VTaO5 in P-1, No. 2 by PET-OMat-S+D3(BJ) (machine-learned potential) → max. Γ phonon freq. (computed cell) 915.3 cm⁻¹, ΔE_mix vs. C2/c Ta2O5 and C2/c V2O5 12.35 meV atom⁻¹
RuSc2Mg3 in P4/mmm, No. 123 by r2SCAN → volume 20.9 Å3/atom
GaMg2AgO4 in I-42m, No. 121 by r2SCAN (remark: without LO-TO splitting) → highest phonon wavenumber at q = 0 (without LO–TO splitting) 651 cm⁻¹
MoHfSi2C4 in P3m1, No. 156 by PET-OMat-S (machine-learned potential) → volume 12.4 Å3/atom
IrRu in P-6m2, No. 187 by LDA+SOC → electronic density of states near the Fermi level (within about 0.2 eV) 0.882 states/eV per atom, Fermi velocity averaged over the Fermi surface 5.412 10⁵ m/s
zirconium(IV) nitride in Pnma, No. 62 by PET-MAD-S 1.6+D3(BJ) (machine-learned potential) (remark: without LO-TO splitting) → highest phonon wavenumber at q = 0 (without LO–TO splitting) 774 cm⁻¹
NaMgSb in P4/nmm by r2SCAN → E_form -0.66 eV per atom
PdCaO3 in Cmcm, No. 63 by PBEsol → orientationally averaged effective hole mass (harmonic average) 2.124 mₑ, VRH shear modulus G 77.32 GPa, isotropic Young's modulus in the Voigt–Reuss–Hill (VRH) scheme 199.3 GPa, ν_VRH 0.289, longitudinal sound speed in the polycrystalline material 6.678 km s⁻¹, transverse sound velocity vt of the polycrystalline aggregate 3.638 km s⁻¹
gray As in R-3m by HSE06+D3(BJ) → volume 20.1 Å3/atom [experiment: volume = 21.52 Å³/atom (299 K, diffraction)]
HgLuOS in Cmme, No. 67 by PBEsol → volume 18.2 Å3/atom
VWSiGe3 in Cm, No. 8 by HSE06 → theoretical band gap Eg 0.00 eV
PdNaCsH2 in I4mm, No. 107, biaxially strained by +1.5% in the (001) plane by PBEsol → energy difference ΔE with respect to the unstrained lattice 1.125 meV atom⁻¹, mean in-plane normal stress in the tension-positive convention 0.546 GPa
wurtzite MgTe in P63mc, -0.75% biaxial strain in the (0001) plane by r2SCAN → volume 33.4 Å3/atom [experiment: unstrained MgTe (P63mc): volume = 33.00 Å³/atom (diffraction)]
BaSr2CaTa2O9 in P-3m1 by DD-r²SCANH → theoretical band gap Eg 5.87 eV
β-ZrBaP2O8 by PBEsol (remark: without LO-TO splitting) → highest phonon wavenumber at q = 0 (without LO–TO splitting) 1171 cm⁻¹
Hf6PtAl2 in P-62m by HSE06 (remark: without LO-TO splitting) → highest phonon wavenumber at q = 0 (without LO–TO splitting) 316 cm⁻¹
ordered Hf0.5Ti0.5Te2 in P2/m, No. 10 by r²SCAN+D3(BJ) (remark: without LO-TO splitting) → highest phonon wavenumber at q = 0 (without LO–TO splitting) 243 cm⁻¹
ScZn2NO2 in Cmc21, No. 36 by PBEsol → volume 12.3 Å3/atom
BiInY6O2 in Fm-3m, No. 225, +1% axial strain in the [110] direction by HSE06 → theoretical band gap Eg 0.00 eV
ZnCoMn2 in P4mm, No. 99, pressurized to 5 GPa by LAK → electronic density of states near the Fermi level (within about 0.2 eV) 0.753 states/eV per atom, Fermi velocity averaged over the Fermi surface 2.634 10⁵ m/s, spin polarization ratio near the Fermi energy -53.56 %, largest atomic spin magnetic moment 3.749 μ_B
bcc sulfur hexafluoride by PBEsol+D3(BJ) → volume 12.1 Å3/atom [experiment: SF6 (C2/m): volume = 12.64 Å³/atom (diffraction)]
copper selenite in P-1, No. 2, pressurized to 4 GPa by r²SCAN+D3(BJ) (remark: not the ground state) → unit cell dimension a 3.597 Å, length of lattice vector b 5.382 Å, unit-cell parameter c 6.706 Å, crystallographic density Dx 5.165 g cm⁻³, mean nearest-neighbour (NN) spacing 1.754 Å, shortest O–neighbor distance in the first coordination shell 1.674 Å
ZnRuSr in P-6m2, No. 187 by PBEsol → intrinsic resistivity at 300 K 23.3 μΩ·cm
TiSi2C3 in P3m1, No. 156, -3% axial strain in the [0001] direction by PBEsol on HSE06 bands+SOC (remark: doubtful) → directionally averaged electron mobility at room temperature 110.8 cm²/Vs, electron mobility parallel to the applied stress at room temperature 117.4 cm²/Vs, average electron mobility perpendicular to the stress at room temperature 107.5 cm²/Vs
Si2N2O in Cmc21, -1.6% biaxial strain in the (100) plane by PBEsol (remark: without LO-TO splitting) → highest phonon wavenumber at q = 0 (without LO–TO splitting) 1047 cm⁻¹
C40 tantalum digermanide by vdW-DF3-opt2 → electronic density of states near the Fermi level (within about 0.2 eV) 0.376 states/eV per atom
InRbAsH in P3m1, No. 156 by MS2 → volume 26.2 Å3/atom
ordered InP0.4As0.6 in Imm2, No. 44 by PBEsol → Debye temperature from elastic constants 257.2 K
Si5CGe4 in I-4m2, No. 119, +1.2% shear, axes [110] and [001] by PBEsol → lowest q = 0 optical phonon frequency ν_opt (minus sign if imaginary) 72.47 cm⁻¹
MnFeCaGe2 in I-4m2, No. 119 by PBEsol → lowest q = 0 optical phonon frequency ν_opt (minus sign if imaginary) 121.0 cm⁻¹
AlInSc2N4 in Pm, No. 6 by MACE-MPA-0 (machine-learned potential) → volume 13.6 Å3/atom
GaCuLa in C2/m, No. 12 by r2SCAN → unit cell dimension a 10.39 Å, length of lattice vector b 4.494 Å, unit-cell parameter c 7.565 Å, crystallographic density Dx 6.992 g cm⁻³, mean nearest-neighbour (NN) spacing 2.723 Å, lattice parameter β (conventional cell) 132.9 degrees